Compound, Symmetry, System, Functional, Remark, Result, measured
ordered Sn0.5Si0.5O2, P-421m, -, MACE-MPA-0 (machine-learned potential), -, E_f -2.20 eV per atom, -
Co7Ge3Si3Ti4, R3m, at 4 GPa, r2SCAN, -, DOS within ~0.4 eV of E_F 0.709 states/eV per atom, -
chalcopyrite CuInTe2, -, +0.75% biaxial strain in the (110) plane, PET-MAD-S 1.6 (machine-learned potential), -, average volume per atom 30.6 Å^3/atom, unstrained CuInTe2 (I-42d): volume 29.33 Å³/atom (diffraction)
hexagonal Ge2Sb2Te5, P-3m1, -2.4% biaxial strain in the (0001) plane, LDA, -, E(ε) − E(0) 8.817 meV/atom; average of the two in-plane principal stresses (tension taken as positive) -1.984 GPa, -
AgO6SbTi2, R3, "-2.25% biaxial strain in the (0001) plane, other dimensions held", LDA+U, doubtful: it relaxed to a cell whose proportions differ from the given one's by over 8%, m_h* (harmonic average over directions) 2.397 m₀; E(ε) − E(0) 15.07 meV/atom; average of the two in-plane principal stresses (tension taken as positive) -9.121 GPa, -
B7InN8, Amm2, at 2 GPa, HSE06@PBE, -, computed smallest direct gap 2.032 eV, -
NbP, I41md, -, PET-MAD-S 1.6 (machine-learned potential), without LO-TO splitting, ω_max(Γ) 360 cm⁻¹, "highest zone-centre phonon 391 cm⁻¹ (single crystal, Raman at room temperature)"
Ba2AlSbO6, P4/mmm, -, r2SCAN, -, electron band mass 0.29 m₀, -
ordered W0.5Mo0.5Se2, -, two-dimensional structure, PBEsol, -, mean NN distance 2.531 Å; vertical distance between the top and bottom atoms 3.750 Å; cell length a 3.245 Å; lattice parameter b 5.885 Å; ⟨d⟩ from the Se site to its 3 NNs 2.556 Å, -
Nb2S2TeSe, R3m, +1.5% biaxial strain in the (0001) plane, PBE+D3(BJ), -, average volume per atom 21.3 Å^3/atom, -
GdS, Fm-3m, -, PBEsol, -, average volume per atom 21.0 Å^3/atom, -
B6P, R-3m, -, PBE, -, average volume per atom 8.8 Å^3/atom, -
BaBi2Pb, P4/mmm, -, PBEsol, -, DOS within ~0.2 eV of E_F 0.664 states/eV per atom; polycrystalline shear modulus in the Voigt-Reuss-Hill approximation 19.31 GPa; Young's modulus E in the Hill approximation 50.36 GPa; elastic modulus C11 58.61 GPa; elastic modulus C12 32.32 GPa; elastic modulus C13 34.36 GPa, -
Zn4Te3S, P-43m, -2.4% biaxial strain in the (001) plane, PBEsol, without LO-TO splitting, ω_max(Γ) 272 cm⁻¹, -
Ta2MoCN2, P-6m2, -, PET-OMat-S (machine-learned potential), -, E_f -0.68 eV per atom, -
AuS2Sb, P4mm, "+2.4% uniaxial strain along [110], other dimensions held", r2SCAN+D3(BJ), -, DOS within ~0.2 eV of E_F 0.223 states/eV per atom; average Fermi velocity 10.80 10⁵ m/s, -